First-principles data

| crystal | space group | system | method | cell volume per atom [A^3/atom] | measured |
|---|---|---|---|---|---|
| NiSi | Pmmn, no. 59 | - | DFT-r2SCAN | 11.3 | NiSi (Pnma): volume 12.10 Å³/atom (diffraction) |
| Cu4MgBeSi2Te8 | P-4 | - | r²SCAN+rVV10 | 26.1 | - |
| BeSiAs2 | Pna2_1, no. 33 | - | DFT-HSE06 | 18.8 | - |
| TiNb2Si6 | C222, no. 21 | - | DFT-r2SCAN | 14.4 | - |
| Ba4Mn4CrO4(SO4)7 | P3, no. 143 | - | r²SCAN+U | 14.7 | - |
| dolomite-type SrSn(BO3)2 | - | - | DFT-r2SCAN | 11.9 | volume 11.82 Å³/atom (diffraction) |
| MgAl2SiC3 | P2_1/c, no. 14 | - | HSEsol | 11.4 | - |
| IrOsSbTeS2 | Pca21 | no spin | r²SCAN+rVV10 | 18.5 | - |
| Ti4Fe3Hg2 | I4/mmm, no. 139 | - | DFT-r2SCAN | 15.6 | - |
| FeAsO4 | P3121 | - | DFT-HSE06 | 15.6 | FeAsO4 (P21/c): volume 12.36 Å³/atom (diffraction) |
| ordered CdSe0.5S0.5 | I4_1/amd, no. 141 | - | r²SCAN+rVV10 | 21.3 | - |
| Li2MnSiO4 | Pmn2_1, no. 31 | - | r²SCAN+U | 10.5 | volume 10.52 Å³/atom (295 K, diffraction) |
| Ag3CuRh2O6 | C2/m, no. 12 | - | DFT-r2SCAN | 12.4 | - |
| Be2BPN4 | I-4 | - | DFT-PBEsol | 7.2 | - |
| Ca7Ta16PoO48 | I-42m, no. 121 | - | r²SCANh | 13.0 | - |
| CoRhGa2 | Fm-3m, no. 225 | NM calculation | DFT-r2SCAN | 12.6 | - |
| Cu2MgGeSe4 | Pmn2_1, no. 31 | - | DFT-r2SCAN | 22.6 | - |
| Li2FeW3O12 | P-1, no. 2 | - | r²SCAN+U | 10.8 | - |
| CdSe2 | Pbca, no. 61 | - | r²SCAN+rVV10 | 24.7 | - |
| La3Cu3Bi4 | I-43d, no. 220 | - | HSEsol | 24.7 | - |
| ordered Sr0.2Ca0.8O | C2/m, no. 12 | - | DFT-r2SCAN | 14.5 | - |
| PbMgO3 | R-3, no. 148 | - | DFT-r2SCAN | 12.2 | - |
| GdSc23Te12S24 | Pmm2, no. 25 | - | r²SCAN+rVV10 | 25.1 | - |
| CaPaSb2 | P4/mmm, no. 123 | - | DFT-r2SCAN | 31.1 | - |